DFT results

[BLYP] D019 Ni3Zr: mean density of states in a window of roughly ±0.4 eV centred on EF = 0.355 states/eV per atom
[DFT (PBE)] ordered Ga0.5Al0.5N [P3m1], neutral Vac_N defect (next to 1 Al and 3 Ga), 32-atom supercell: mean outward NN displacement Δr around the defect = -0.059 Å, displacement d_max of the most displaced host atom = 0.086 Å
[DFT (PBE)] Ti2CSn MAX phase, with +1.6% equibiaxial strain parallel to (0001) in the ordered crystal's frame: mean density of states in a window of roughly ±0.4 eV centred on EF = 0.479 states/eV per atom
[rVV10] InBiI2Br4 [P1]: theoretical minimum direct band gap = 1.904 eV
[DFT (PBEsol)] anatase HfO2 [I41/amd], Pd substituting for Hf, under -0.5% of biaxial strain in the (001) plane, 1 in 10: unit-cell parameter a = 3.953 Å, lattice parameter c = 10.38 Å, doped-site bond distance d_avg, averaged over the 6 nearest neighbours = 2.005 Å, change in average atomic volume = -1.425 %
[DFT-LDA] rhombohedral Bi [R-3m], (0001) surface, 3.9 Å film: theoretical minimum direct band gap = 0.537 eV [expt.: bulk Bi (R-3m): smallest direct gap = 0.01 eV (0 K, L-point gap of a semimetal, indirect band overlap)]
[PET-OMat-S (machine-learned potential)] Ga2AsBi [P3m1]: lowest optical phonon frequency at Γ (imaginary shown as negative) = 31.79 cm-1
[DFT (PBE)] Ba2As2Se5 [P21], neutral Ba_i defect, 36-atom supercell: displacement d_max of the most displaced host atom = 0.605 Å
[DFT (PBE)] ZnWO4 [P2/c], (001) surface, 4.9 Å film (remark: doubtful: it includes the strain energy of another functional's geometry): surface energy γ = 0.53 J m-2
[vdW-DF-C09] ordered PtS1.5Te0.5 [P3m1], neutral Pt_i defect, 24-atom supercell: mean density of states in a window of roughly ±0.4 eV centred on EF = 0.318 states/eV per atom
[PET-OMAD-S (machine-learned potential)] ordered PtGe0.25Si0.75 [Pm], Ga_Si defect (site 2 of 3), 1-in-12 replacement: substitution energy = -0.11 eV
[PET-MAD-S 1.6 (machine-learned potential)] GaAl4P3As2 [Imm2], (100) surface, 4.0 Å film: surface energy γ = 0.72 J m-2
[optB88-vdW] CrReO4 [P-43m]: max. atomic spin moment ms = 3.900 μ_B [expt.: CrReO4 (C2/m): ordered moment = 1.91 μB (for Cr, 2 K, neutron powder diffraction)]
[r2SCAN+D3(BJ)] ordered Na0.5Li0.5NbO3 [R3], H_O defect (4-fold site), 1-in-24 replacement: substitution energy = 4.90 eV
[DFT (r2SCAN)] ordered GaP0.4As0.6 [Cm], neutral Vac_As defect (site 1 of 2), 30-atom supercell, referenced to the pure elements: ΔEf = 3.81 eV
[DFT (r2SCAN)] ordered Hf0.75Zr0.25NbN2 [P-6m2]: mean density of states in a window of roughly ±0.4 eV centred on EF = 0.354 states/eV per atom, ΔE_mix vs. P-6m2 HfNbN2 and P-6m2 ZrNbN2 = 0.180 meV/atom